Computed values

trigonal ordered In0.5Al0.5P (P3m1) | DFT (PBEsol) | calculated smallest direct gap 1.553 eV [measured: In0.5Al0.5P (zincblende random alloy, F-43m): smallest direct gap 2.6 eV (film, low-temperature optical absorption)]
trigonal Sn2SiS2Se4 (P3m1) | HISS | calculated smallest direct gap 1.635 eV
orthorhombic ZnPb3S4 (Amm2) | TPSS | calculated smallest direct gap 1.043 eV
beta-strontium dibromide (Fm-3m) | optB88-vdW | calculated smallest direct gap 4.409 eV